Simulation summary

According to DFT-HSE06, BaCrO4 in Cmcm has an atomic volume of 18.1 Å3/atom. In the lab, BaCrO4 (Pnma) shows a volume of 15.38 Å³/atom (diffraction).